Computed values

| Crystal | Symmetry | Case | Method | Remark | Result | experiment |
|---|---|---|---|---|---|---|
| tetragonal CdP2 (cadmium diphosphide) | I4122, no. 98 | - | r²SCAN | - | formation energy from the elements -0.2 eV/atom | - |
| RuGa | Pm-3m | on the lattice of CoGa | r²SCAN | - | density of states within about 0.2 eV of the Fermi energy 0.686 states/eV per atom; Fermi velocity averaged over the Fermi surface 5.859 10⁵ m/s | - |
| HfVN2 | P4/mmm | no spin | GGA-PBEsol | - | V/N 10 A^3/atom | - |
| Si5Ge4Sn | R3m | -1.6% biaxial strain in the (0001) plane | GFN1-xTB (tight binding) | - | V/N 23 A^3/atom | - |
| tetragonal SbVO4 | I-4m2, no. 119 | - | GGA-PBEsol | not the ground state | density of states within about 0.2 eV of the Fermi energy 0.347 states/eV per atom; degree of spin polarisation around EF 67.27 % | - |
| monoclinic ZrSi5N8 | Pm, no. 6 | - | GFN1-xTB (tight binding) | - | hole effective mass (harmonic mean over directions) 2.101 mₑ; G_VRH 52.44 GPa; VRH Young's modulus 141.2 GPa; νH 0.346; speed of sound (longitudinal, polycrystalline) 8.111 km/s | - |
| HfGe2SiO8 | Cmmm | +2.4% uniaxial strain along [010] | GGA-PBEsol | - | lattice parameter a 6.239 Å; lattice parameter b 6.547 Å; c lattice constant 5.845 Å; D_calc 6.674 g/cm³; average nearest-neighbor distance 1.867 Å; minimum first-shell distance around Hf 2.030 Å | - |
| trigonal Cd2BeS3 | P3m1, no. 156 | - | LDA (VWN) | - | conduction-band effective mass 0.17 mₑ | - |
| orthorhombic SnGeTi2O8 | Pmmm, no. 47 | uniaxial strain ε = +0.8% along [001] | rigid-ion Morse (force field) | - | V/N 11 A^3/atom | - |
| MoReSe3Te | P3m1 | at 6 GPa | DFT-LDA | - | total magnetic moment per atom 0.0 μB/atom | - |
| C15b HfNi5 | - | applied [110]–[001] shear of +1.5% | GGA-PBEsol | - | average nearest-neighbor distance 2.438 Å; minimum first-shell distance around Hf 2.717 Å; distance from Hf to its farthest first-shell neighbor 2.868 Å | - |
| monoclinic Y6ScAlN8 | C2/m, no. 12 | uniaxial strain ε = -1% along [001] | GGA-PBEsol | - | lattice parameter a 21.87 Å; lattice parameter b 3.350 Å; c lattice constant 5.758 Å; D_calc 5.673 g/cm³; average nearest-neighbor distance 2.333 Å; minimum first-shell distance around Al 2.240 Å | - |
| trigonal Ni3Si5Bi | P3m1, no. 156 | - | SevenNet-0 (machine-learned potential) | - | formation energy from the elements -0.3 eV/atom | - |
| tetragonal MgAg2GeTe4 | I-4, no. 82 | under biaxial strain of -0.8% in the (001) plane | DFT-LDA | - | calculated min. direct gap 0.178 eV | - |
| rhombohedral Ga6AlP3As4 | R3m, no. 160 | under biaxial strain of +1% in the (0001) plane | GGA-PBEsol | - | calculated min. direct gap 0.818 eV | - |
| GaS (gallium(II) sulfide) | - | freestanding sheet | GGA-PBEsol | - | hole effective mass (harmonic mean over directions) 3.196 mₑ | - |
| monoclinic HfPtS4 | P2/m, no. 10 | under biaxial strain of +0.75% in the (100) plane | r2SCAN+D3(BJ) | - | hole effective mass (harmonic mean over directions) 0.706 mₑ; energy difference ΔE with respect to the unstrained lattice 1.060 meV/atom; direction-averaged in-plane stress σip (positive for tension) 1.175 GPa | - |
| VBr3 | - | sheet, +1% biaxial strain in its plane | MACE-MPA-0 (machine-learned potential) | - | energy difference ΔE with respect to the unstrained lattice 0.964 meV/atom; avg. in-plane σ2D (tension > 0) 0.320 N/m | - |
| Ca2ZnN2 | I4/mmm | +2.4% uniaxial strain along [110] | GGA-PBEsol | - | calculated VBM–CBM gap 0.8 eV | unstrained Ca2ZnN2 (crystalline Ca2ZnN2, I4/mmm): band gap = 1.6 eV (powder) |
| tetragonal Ba2HfO4 | I4/mmm, no. 139 | uniaxial strain ε = -1% along [001] | GGA-PBEsol | - | energy difference ΔE with respect to the unstrained lattice 1.010 meV/atom; uniaxial stress (+ tensile, − compressive) -1.828 GPa | - |
| tetragonal Hg2SeS | P-4m2, no. 115 | under biaxial strain of -3.6% in the (100) plane | revPBE+D3(BJ) | - | energy difference ΔE with respect to the unstrained lattice 14.46 meV/atom; direction-averaged in-plane stress σip (positive for tension) -2.185 GPa | - |
| monoclinic Hf3Zr3N4 | C2/m, no. 12 | uniaxial strain ε = -3% along [001] | GGA-PBE | - | distance from Zr to its farthest first-shell neighbor 2.295 Å; mean strain normal to the load axis 0.742 % | - |
| monoclinic TaNbN2 | Pm, no. 6 | uniaxial strain ε = +2% along [100] | PET-OMat-S (machine-learned potential) | - | energy difference ΔE with respect to the unstrained lattice 5.597 meV/atom; uniaxial stress (+ tensile, − compressive) 7.564 GPa | - |
| monoclinic NbW2Mo3 | C2/m, no. 12 | under biaxial strain of +0.8% in the (001) plane | PET-MAD-S 1.6 (machine-learned potential) | - | energy difference ΔE with respect to the unstrained lattice 2.191 meV/atom; direction-averaged in-plane stress σip (positive for tension) 2.703 GPa | - |